Measurements on undoped Cu2ZnGeS4 (I-4) find a band gap of 2.25 eV (single crystal, spectroscopic ellipsometry at room temperature). HSE06 gives a Sn$_\text{Ge}$ center in kesterite copper zinc germanium sulfide (1/4 substitution) a calculated width of the largest electronic gap close to E$_F$ of 1.783 eV and a calculated ε(lowest unoccupied) − ε(highest occupied) of 1.783 eV.

TM predicts that MgCd$_4$S$_3$Te$_2$ in I$\bar{4}$m2 (remark: doubtful) has a directionally averaged hole effective mass (harmonic mean) of 0.353 m₀.

PBEsol gives Pb2SnS3 in Pmmn a cell volume per atom of 25.1 A^3/atom.

MS-B86bl gives the (001) surface of Ti4GaS8 in F-43m (14.8 Å film) a near-Fermi-level density of states (DOS, window half-width ≈ 0.2 eV) of 0.619 states/eV per atom.

PBEsol predicts that a neutral Va$_\text{Cu}$ center (4-fold site) in La$_2$Cu$_3$Ga$_4$Ge in P$\bar{4}$m2 (40-atom host supercell, chemical potentials taken from the elemental phases) has a formation enthalpy of 0.73 eV.

optB88-vdW predicts that the (110) surface of CaSn2S3 in I4/mmm (11.4 Å film) has an IP of 4.42 eV.

r²SCAN gives a CoNi$_2$Ga$_3$(101) slab in P4/mmm (10.7 Å thick) a near-Fermi-level density of states (DOS, window half-width ≈ 0.2 eV) of 0.514 states/eV per atom.

rVV10 predicts that ScClI$_2$ in C2/m has a cell volume per atom of 35.4 A^3/atom.

MS0 gives an ytterbium nickel borocarbide(100) slab in I4/mmm (6.9 Å thick) (remark: doubtful: it includes the strain energy of another functional's geometry) a surface formation energy of 2.03 J m-2.

PET-OMat-S (machine-learned potential) gives SrCuMnGe$_2$ in I$\bar{4}$m2 a ΔH$_f$ of -0.34 eV atom⁻¹.

PBEsol predicts that a neutral B$_\text{i}$ center in CaLa$_3$Pd$_{12}$ in P4/mmm (supercell size: 32 atoms) has a near-Fermi-level density of states (DOS, window half-width ≈ 0.4 eV) of 0.337 states/eV per atom.

PET-OMat-S (machine-learned potential) predicts that an Ir$_2$Co$_2$NiAl$_5$(110) slab in P2/m (5.3 Å thick) has a surface formation energy of 2.35 J m-2.

HSE06 predicts that a NaCaP(110) slab in F$\bar{4}$3m (4.7 Å thick) has an IP of 4.00 eV.

HSEsol gives a EuCdPb(11$\bar{2}$0) slab in P6$_3$mc (10.0 Å thick) a work function Φ of 3.57 eV.

PBEsol predicts that La$_3$Rh$_4$Ga$_2$ in C2/m has a bulk modulus of 103 GPa.

r2SCAN+rVV10 predicts that a Ti$_3$Co$_2$Cu$_3$(10$\bar{1}$0) slab in P$\bar{6}$2m (5.6 Å thick) has a near-Fermi-level density of states (DOS, window half-width ≈ 0.2 eV) of 1.058 states/eV per atom.

PBEsol predicts that a Pb$_\text{Ta}$ center in Ta$_2$Nb$_2$MoP$_5$ in P$\bar{6}$m2 (1/6 substitution) has a near-Fermi-level density of states (DOS, window half-width ≈ 0.4 eV) of 0.347 states/eV per atom.

r²SCAN gives MnRhPtAl in F-43m (remark: doubtful: the cell is unstable against strain in DFT) a polycrystalline P-wave velocity of 5.105 km/s, a transverse sound velocity v$_t$ of the polycrystalline aggregate of 2.516 km/s and a Θ$_D$ (elastic) of 348.2 K.

SCAN+rVV10 gives a neutral Ca$_\text{Pd}$ center (site 2 of 2) in CaYPd$_6$ in P$\bar{6}$m2 (supercell size: 24 atoms) a near-Fermi-level density of states (DOS, window half-width ≈ 0.4 eV) of 0.373 states/eV per atom.

r²SCAN predicts that the (001) surface of Ru4Ni in Immm (13.1 Å film) has a surface formation energy of 2.81 J m-2.

r²SCAN gives a neutral Va$_\text{Li}$ center in Li$_2$FeAlO$_4$ in Pmn2$_1$ (supercell size: 32 atoms) a net spin magnetization integrated over the cell of 19 μB and a highest spin magnetic moment among all atomic sites of 3.926 μB.

r2SCAN+rVV10 predicts that a neutral Ni vacancy (site 2 of 4) in TaFe2Ni9 in P4/mmm (48-atom cell, from the pure elements) has a formation enthalpy of 1.81 eV.

LDA predicts that a Cr$_2$As(100) slab in P4/nmm (10.5 Å thick) (remark: doubtful) has a work function Φ of 4.66 eV.

PBEsol+D3 gives Li$_8$O$_2$Br$_3$Cl in Amm2 a ΔH$_f$ of -1.95 eV atom⁻¹.